DFT (PBEsol) run on TiMo₂Si₃Ge₃ [C2, monoclinic], +2.4% uniaxial strain along [010] finished: volume = 14 Å3/atom
r2SCAN meta-GGA run on Co₄ZnSi₃ [R3, rhombohedral], -2.4% biaxial strain in the (0001) plane finished: volume = 11 Å3/atom
r2SCAN meta-GGA run on Y3TiO6 [R3] finished: volume = 13 Å3/atom
HSE06 hybrid DFT run on Ti2Ni4ZnAl [P-3m1] finished: volume = 13 Å3/atom
MACE-MPA-0 (machine-learned potential) run on Lu₂Cu₂SrPbS₆ [Amm2, orthorhombic], +1.5% uniaxial strain along [100] finished: volume = 21 Å3/atom
DFT (PBEsol) run on EuC₂ [C2/c, monoclinic] finished: volume = 16 Å3/atom
DFT (PBEsol) run on FePdNi [P6̄m2, hexagonal] finished: volume = 12 Å3/atom
r2SCAN meta-GGA run on BaGeAs₂O₈ [C2/m, monoclinic] finished: volume = 14 Å3/atom
DFT-LDA run on Sc₂Zr₃N₄ [P3̄m1, trigonal] finished: volume = 12 Å3/atom
DFT (PBEsol) run on NaAgBaCoV₂O₈ [P3m1, trigonal] finished: volume = 13 Å3/atom
PET-MAD-S 1.6+D3(BJ) (machine-learned potential) run on CHN₅O₃ [Cc, monoclinic], -2.4% uniaxial strain along [001] finished: volume = 11 Å3/atom [experiment: unstrained CHN5O3 (Cc): volume 11.22 Å³/atom (173 K, diffraction)]
DFT (PBEsol) run on Hf₃Mo₂C₂N₃ [R3m, rhombohedral], at 7.5 GPa finished: volume = 11 Å3/atom
rev-vdW-DF2 run on ZrS₂I₂ [P1̄, triclinic], +1.5% biaxial strain in the (001) plane finished: volume = 31 Å3/atom
PET-OMat-S (machine-learned potential) run on La₂Ni₂O₅ [C2/c, monoclinic], at 6 GPa finished: volume = 13 Å3/atom
r²SCAN+D3(BJ) run on C₂H₂N₆O₄ [P2₁/c, monoclinic], at 6 GPa finished: volume = 9 Å3/atom [experiment: C2H2N6O4 (P21/c) at ambient pressure: volume 11.47 Å³/atom (293 K, diffraction)]
r2SCAN meta-GGA run on Ba₂Ni₃PdP₈ [P4̄m2, tetragonal] finished: volume = 18 Å3/atom
r²SCAN+D3(BJ) run on TaNb₂MoS₈ [Pmm2, orthorhombic], -0.5% uniaxial strain along [100] finished: volume = 19 Å3/atom
r2SCAN meta-GGA run on Cu₅Fe [Cmmm, orthorhombic] finished: volume = 12 Å3/atom
r2SCAN meta-GGA run on Ni₈Li₃ZnGe₄ [I4/mmm, tetragonal] finished: volume = 12 Å3/atom
DFT (PBEsol) run on ordered In₀.₂₅Al₀.₇₅As [P2/c, monoclinic] finished: volume = 19 Å3/atom
r2SCAN meta-GGA run on CaH₂ [Fm3̄m, cubic], -0.5% biaxial strain in the (001) plane finished: volume = 13 Å3/atom [experiment: unstrained CaH2 (Pnma): volume 11.98 Å³/atom (diffraction)]
MACE-MPA-0 (machine-learned potential) run on Sc₅FeAg₄ [P4/mmm, tetragonal] finished: volume = 19 Å3/atom
PET-MAD-S 1.6 (machine-learned potential) run on BaAu₂AlSn [P4/nmm, tetragonal] finished: volume = 25 Å3/atom
HSE06 hybrid DFT run on Ca₂MoO₅ [I4mm, tetragonal] finished: volume = 19 Å3/atom
r2SCAN meta-GGA run on Ti3Mo [Imma] finished: volume = 17 Å3/atom
optPBE-vdW run on CaIn₂As₂ [P6₃/mmc, hexagonal] finished: volume = 28 Å3/atom
DFT (PBEsol) run on Na₂AuGaF₆ [C2/m, monoclinic], -0.5% biaxial strain in the (100) plane finished: volume = 14 Å3/atom
HSE06 hybrid DFT run on Nb₃Ta₂Mo₂ [R3̄m, rhombohedral] finished: volume = 17 Å3/atom
DFT (PBEsol) run on Rb₂AuCuSe₂ [C2/m, monoclinic] finished: volume = 33 Å3/atom
DFT (PBEsol) run on Zn4P6N12S [I-43m], -3% uniaxial strain along [111] finished: volume = 12 Å3/atom
PET-OMat-S (machine-learned potential) run on ScVTa₂O₈ [P2, monoclinic] finished: volume = 12 Å3/atom
PET-OMat-S (machine-learned potential) run on V4Co4SiGe3 [P-43m] finished: volume = 14 Å3/atom